First-principles data

In experiments on Al2SiO5 (P-1), a = 7.12, b = 7.848, c = 5.574 Å (single crystal, single-crystal X-ray diffraction, on the paper's own axes). PBE gives kyanite (Al2SiO5) a unit-cell parameter a of 5.636 Å, a unit-cell parameter b of 7.205 Å and a lattice constant c of 7.935 Å.
PBE+D3(BJ) predicts that TiSnSe4 (P2/m) has a unit-cell parameter a of 5.824 Å, a unit-cell parameter b of 3.637 Å, a lattice constant c of 6.592 Å, a mass density of 5.737 g/cm³, an average nearest-neighbor distance of 2.596 Å and a cell angle beta (conventional cell) of 90.31 degrees.